Simulation summary

| compound | space group | case | method | remark | result | lab value |
|---|---|---|---|---|---|---|
| vanadium(III) oxychloride | - | 2D form, biaxially strained in plane by -1% | vdW-DF-C09 | - | E_vac − EF 5.21 eV | - |
| CdMg3O4 | P3m1 | +1.8% shear, axes [0001] and [11-20] | PBEsol+D3 | - | harmonic average of the effective mass of holes over crystal directions 1.124 m₀ | - |
| Pb2YTaS6 | C2/m | - | PBE0 | - | computed smallest direct gap 2.244 eV | - |
| In5GaAs6 | Cm | +2.4% biaxial strain in the (001) plane | r²SCAN | - | unit-cell parameter a 22.39 Å; unit-cell edge length b 4.373 Å; length of lattice vector c 7.330 Å; mass per unit volume 5.312 g/cc; mean nearest-neighbour distance 2.599 Å; shortest In–X distance (X in the first shell) 2.627 Å | - |
| ScTiH4 | R-3m | - | GGA-PBEsol | - | unit-cell parameter a 3.213 Å; length of lattice vector c 15.72 Å; mass per unit volume 3.435 g/cc; mean nearest-neighbour distance 1.921 Å | - |
| MnFe2Ni3 | Pmmm | +1.5% biaxial strain in the (100) plane, other dimensions held | GGA-PBEsol | - | net spin moment 1.47 μB per atom | - |
| TiC | P-6m2 | - | MACE-MPA-0 (machine-learned potential) | - | ΔHf -0.29 eV atom⁻¹ | TiC (Fm-3m): formation enthalpy -184.5 kJ/mol (298 K) |
| ellisite (Tl3AsS3) | R3m | at 4 GPa | HSE06@PBE | - | computed electronic band gap 1.03 eV | - |
| α-lithium aluminate | R-3m | uniaxially strained by +1% along [0001] | PBEsol+D3(BJ) | - | frequency of the lowest Γ-point optical mode (negative values denote imaginary frequencies) 283.1 cm-1 | - |
| Cd2ZnSeTe2 | P3m1 | - | GW (G0W0@PBE) | - | computed electronic band gap 1.02 eV | - |
| strontium stannate | R-3 | -3% [0001] uniaxial strain, lateral dimensions fixed | PBE+D3 | - | E_strain 6.268 meV per atom; tension-positive uniaxial stress -4.399 GPa | - |
| W4MoC5 | Cm | - | MACE-MPA-0 (machine-learned potential) | - | ΔHf -0.11 eV atom⁻¹ | - |
| LiRuZn2 | Fm-3m | keeping the ScRuZn2 lattice | GGA-PBE | - | average band velocity magnitude at EF 4.265 10⁵ m/s | - |
| BaSrZr2O6 | P4/mmm | - | LDA | - | computed smallest direct gap 3.360 eV | - |
| zirconium silicate | C2 | - | GGA-PBE | - | ΔHf -3.04 eV atom⁻¹ | ZrSiO4 (phase not stated): formation enthalpy -2034.7 kJ/mol (298 K) |
| rock-salt ScSb | Fm-3m | - | PET-OMat-S (machine-learned potential) | - | bulk modulus K 64 GPa | bulk modulus 58 GPa (powder, synchrotron X-ray diffraction under pressure) |
| CsCl-type TiZn | - | initial structure: CsCl type | r²SCAN | - | G_VRH 55.02 GPa; Hill-averaged Young's modulus 144.0 GPa; C11 151.1 GPa; C12 113.0 GPa; C44 107.8 GPa; Poisson's ratio (Voigt–Reuss–Hill average) 0.309 | - |
| V4Mn3AgO12 | C2/m | - | PBE+U | - | unit-cell parameter a 10.53 Å; unit-cell edge length b 7.518 Å; length of lattice vector c 7.472 Å; β (conventional cell) 134.4 deg | - |
| LiZnAsO4 | I-4 | - | GGA-PBE | - | harmonic average of the effective mass of holes over crystal directions 3.362 m₀ | - |
| In2GaSb3 | P3m1 | (10-10) biaxial strain, ε = +3% | GGA-PBEsol | - | V/N 33.9 Å^3/atom | - |
| B2NSb | P-6m2 | - | rev-vdW-DF2 | - | frequency of the lowest Γ-point optical mode (negative values denote imaginary frequencies) -297.5 cm-1 | - |
| ε-Ag3Sn | Pmmn | - | revPBE+D3(BJ) | - | density of electronic states g(E) within roughly 0.2 eV on either side of the Fermi level 0.287 states/eV per atom | - |
| Pb3ZrTi2O9 | Pmm2 | - | vdW-DF-C09 | - | V/N 13.2 Å^3/atom | - |
| HfTa2N3 | P-3m1 | - | AM05 | - | density of electronic states g(E) within roughly 0.2 eV on either side of the Fermi level 0.352 states/eV per atom | - |
| GeGa2Te4 | R3m | - | r²SCAN | doubtful | density of electronic states g(E) within roughly 0.2 eV on either side of the Fermi level 0.229 states/eV per atom | - |
| Ga3SbN4 | P-43m | - | GGA-PBEsol | - | mass per unit volume 6.159 g/cc; mean nearest-neighbour distance 2.016 Å; unit-cell parameter a 4.708 Å; mean bond length between the Sb site and its 4 nearest neighbours 2.206 Å | - |
| NiFe2Co | I4/mmm | - | r²SCAN | doubtful: it includes the strain energy of another functional's geometry | ΔHf -0.03 eV atom⁻¹ | - |
| Al2B4N3Sb3 | Amm2 | - | r2SCAN+rVV10 | - | ΔHf 0.32 eV atom⁻¹ | - |
| Zr3Mo3GaSn | R3 | - | SevenNet-l3i5 (machine-learned potential) | without LO-TO splitting | maximum zone-center phonon frequency (no LO-TO splitting) 254 cm-1 | - |
| CsCl-type CsI | Pm-3m | - | HSE06@PBE | - | computed electronic band gap 4.57 eV | band gap 6.4 eV |
| rock salt nickel hydride | - | - | GGA-PBEsol | - | Poisson's ratio (Voigt–Reuss–Hill average) 0.343; isotropic aggregate VP 6.402 km/s; aggregate shear-wave velocity VS 3.129 km/s; θD^el 570.2 K | Debye temperature 366 K |
| Co2Ge | Pnma | -1% biaxial strain in the (010) plane | vdW-DF2 | - | net spin moment 0.34 μB per atom | - |